| Formula | Symmetry | measured | Theory | Remark | Volume per atom [Å³ per atom] |
|---|---|---|---|---|---|
| tetragonal V6Zn2N | #123 | - | SevenNet-0 (machine-learned potential) | - | 12.6 |
| orthorhombic HgGeSe | #31 | - | PET-MAD-S 1.6+D3(BJ) (machine-learned potential) | - | 26.0 |
| triclinic ordered Mo0.5W0.5Rh2 | #2 | - | PBEsol | - | 14.0 |
| trigonal InBSb2 | #156 | - | LDA | - | 25.1 |
| tetragonal Zr5Cu2In | #139 | - | PBEsol | - | 19.1 |
| Sr3PtIn3Sn2 | P-62m | - | PBEsol | - | 26.6 |
| monoclinic Co3NiGe8 | #5 | - | PET-OMat-S (machine-learned potential) | - | 14.8 |
| orthorhombic BaSrHgBi2 | #36 | - | PET-OMat-S+D3(BJ) (machine-learned potential) | - | 36.0 |
| monoclinic Cu2ZnGa2Se5 | #8 | - | PBEsol | - | 21.7 |
| rhombohedral Pb3Sn2S2Se3 | #160 | - | HSE06 | - | 27.4 |
| orthorhombic ordered Cu2Zn0.5Cd0.5GeSe4 | #38 | - | AM05 | - | 22.3 |
| TiCo6Sn6 | P6/mmm | - | r2SCAN | doubtful | 16.0 |
| Ta2NbSi2 | P4/mbm | - | PBEsol | - | 15.5 |
| Mn2Fe2Co2SnSi | P-4m2 | - | PET-OMat-S (machine-learned potential) | - | 12.3 |
| nine-layer rhombohedral BaRuO3 | - | volume 13.78 Å³/atom (diffraction) | SevenNet-0 (machine-learned potential) | - | 14.4 |
| orthorhombic LaNiRuGe2 | #22 | - | r2SCAN+rVV10 | - | 17.9 |
| BaCaCu2Si2 | P-3m1 | - | SevenNet-l3i5 (machine-learned potential) | - | 22.6 |
| monoclinic Pt2Ga3 | #12 | Pt2Ga3 (P-3m1): volume 15.95 Å³/atom (diffraction) | PET-OMat-S (machine-learned potential) | - | 17.0 |
| monoclinic Ir4PbGe3 | #6 | - | PBEsol | - | 16.9 |
| monoclinic Ba3Sr3BiSb2Cl3 | #8 | - | r2SCAN | - | 37.9 |
| monoclinic MoVSe2Te2 | #6 | - | r2SCAN+rVV10 | - | 23.2 |
| trigonal Li2TeF6 | #162 | - | PBEsol | - | 11.6 |
| WSO2 | P4/mmm | - | vdW-DF-C09 | - | 17.0 |
| monoclinic MgAg3ZnGa | #11 | - | PBEsol | - | 16.6 |